Within HSE, cubic HfPbO3 is found to have a computed band gap of 3.55 eV. In the lab, HfPbO3 (perovskite, Pbam) shows a band gap of 3.4 eV (optical measurement).
GaB2N3 [Imm2] (under biaxial strain of -1.6% in the (001) plane) was studied in DFT-LDA, where its computed band gap equals 2.65 eV.